Calculated properties

Compound; Symmetry; System; measured; Theory; Remark; Result
rhombohedral Zr2HfN; R-3m, no. 166; (11-20) facet, 8.0 Å thick; -; PET-OMat-S (machine-learned potential); -; surface energy σ 1.77 J m-2
hexagonal AuCaSb; P6_3mc, no. 186; (10-10) facet, 16.1 Å thick; -; r²SCAN; -; theoretical minimum direct band gap 0.206 eV
cubic barium disilicide; -; Ca-on-Ba substitution, 1 in every 16 substituted; -; r²SCAN; -; theoretical E_gap (HOMO-LUMO) 0.134 eV
cubic GaCoIrSc; F-43m, no. 216; La-on-Sc substitution, 1 in every 8 substituted; -; r2SCAN+rVV10; -; DOS within ~0.4 eV of EF 0.327 states/eV per atom
tetragonal CuAuSrGe2; I-4m2, no. 119; Al-on-Ge substitution, 1 in every 10 substituted; -; GGA-PBEsol; -; DOS within ~0.4 eV of EF 0.341 states/eV per atom
rhombohedral bismuth ferrite; -; Ta-on-Bi substitution, 1 in every 8 substituted; -; GGA-PBEsol; doubtful; substitution energy E_sub -3.05 eV
orthorhombic iridium monosilicide; -; (010) facet, 6.5 Å thick; IrSi (Pnma): work function = 5.08 eV (photoemission in UHV); r²SCAN; -; work function 4.85 eV
orthorhombic AlZn2CaSi; Imm2, no. 44; (010) facet, 12.3 Å thick; -; DFT-LDA; -; work function 3.92 eV
rhombohedral CrCsSe2; R-3m, no. 166; Sb-on-Se substitution, 1 in every 14 substituted; -; DSH; -; "theoretical widest band gap in the vicinity of the Fermi level 0.624 eV; theoretical E_gap (HOMO-LUMO) 0.541 eV; M_tot per cell 22 μB; largest local spin magnetic moment μ_spin 3.433 μB"
LiO3; Imm2; (100) surface, 8.2 Å film; -; DFT-LDA; doubtful: it includes the strain energy of another functional's geometry; surface energy σ 0.44 J m-2
LaTaN2O; P21/m; (010) surface, 3.9 Å film; -; r²SCAN; -; electron affinity (EA) 1.37 eV
cubic GaPtZrLi; F-43m, no. 216; (110) facet, 4.4 Å thick; -; GGA-PBEsol; -; surface energy σ 1.71 J m-2
tetragonal Pd3Te4; I4_1/amd, no. 141; Ni-on-Pd substitution (4-fold site), 1 in every 12 substituted; -; HSE; doubtful: it includes the strain energy of another functional's geometry; substitution energy E_sub 0.66 eV
monoclinic ordered Ge0.6875Si0.3125; Cm, no. 8; neutral vacancy on the Si sublattice (site 3 of 5), 48 atoms per supercell; -; DFT-LDA; doubtful; M_tot per cell 0.000 μB
Ag4NiSc5; -; thin film exposing the (110) face, thickness: approx. 9 Å, indexing: ordered cell, substitution: Cd for outermost Ag; -; BEEF-vdW; -; work function 3.95 eV
HfCoSi; P4/nmm; neutral Si-on-Co antisite, 24-atom cell; -; DFT-LDA; -; DOS within ~0.4 eV of EF 0.595 states/eV per atom
rhombohedral Al2Pd2Ti3; R-3m, no. 166; neutral Pd-on-Ti antisite (next to 6 Al, 4 Pd and 4 Ti), 28 atoms per supercell; -; r²SCAN; -; "mean radial shift ⟨Δr⟩ of the defect's first neighbours (negative if inward) -0.016 Å; largest displacement magnitude among host-lattice atoms 0.159 Å"
monoclinic Ni3Si4; C2/m, no. 12; (001) facet, 17.9 Å thick; -; r2SCAN+rVV10; -; DOS within ~0.2 eV of EF 0.287 states/eV per atom
triclinic ordered Ta0.75Nb0.25P2; P1, no. 1; -; -; MACE-MPA-0 (machine-learned potential); -; volume 16.0 Å³/atom
orthorhombic HBiSe2O6; Cmc2_1, no. 36; 2D slab, number of layers: 1; -; rVV10; -; formation energy from the elements -0.97 eV/atom
triclinic Ba4BO7; P1, no. 1; well-separated dopants; -; r2SCAN+D4; doubtful: the cell, or its vacuum, may be too small for this result; E_int of the pair (< 0 for attraction) -0.657 eV
tetragonal PtCo; P4/nmm, no. 129; (001) facet, 14.4 Å thick; bulk PtCo (phase not stated): band gap = 0 eV (metallic, no gap); GGA-PBEsol; -; theoretical bandgap energy 0.00 eV
cubic InPtZr; F-43m, no. 216; (110) facet, 9.0 Å thick; -; GGA-PBEsol; -; DOS within ~0.2 eV of EF 1.130 states/eV per atom
Li2MgGeTe4; I-4; Br substituting for Te, 1 in 16; -; HSE; -; "unit-cell parameter a 6.413 Å; unit-cell edge length c 12.23 Å; average of the 4 shortest interatomic distances from the doping site 2.749 Å; volume change per atom 0.311 %"